Crystal, Symmetry, System, measured, Method, Atomic volume [Å³/atom]
MgLaNi2Ga2, P-3m1, +2.4% biaxial strain in the (0001) plane, -, vdW-DF3-opt2, 18
W2Mo4AlGa, "P-1, no. 2", Pmmm ordered phase, -, DFT (r2SCAN), 15
SnTeS4, P-1, -1% biaxial strain in the (100) plane, -, r2SCAN+D3(BJ), 24
CBr3F3Ge, C2/m, -, -, r2SCAN+rVV10, 24
Pd2Pb, "P63/mmc, no. 194", -, -, DFT (r2SCAN), 18
Cu6ZnGa, "P-6m2, no. 187", -, -, DFT (r2SCAN), 12
Na2MgI4, "Cmmm, no. 65", -, -, DFT-PBEsol, 36
CdMnSe2, Cm, -0.8% biaxial strain in the (001) plane, -, DFT (r2SCAN), 27
Ca2MgO3, "P-3m1, no. 164", -, -, hybrid DFT (HSE06), 12
C10H18Br2N4S2Sn, "P-1, no. 2", -, "volume = 11.75 Å³/atom (293 K, diffraction)", rVV10, 11
ZrNb2SiC4, "R3m, no. 160", -, -, DFT-PBEsol, 11
Au2Pt7, "P-31m, no. 162", -, -, r2SCAN+rVV10, 16
InAl2N3, "Amm2, no. 38", -, -, PET-OMAD-S (machine-learned potential), 12
PdS (palladium(II) sulfide), "P63/mmc, no. 194", -, PdS (P42/m): volume = 17.08 Å³/atom (diffraction), rVV10, 17
B4NP2As, "Pmm2, no. 25", -, -, DFT-PBEsol, 11
Mg2LaZnP3, P63/mmc, -, -, DFT (r2SCAN), 23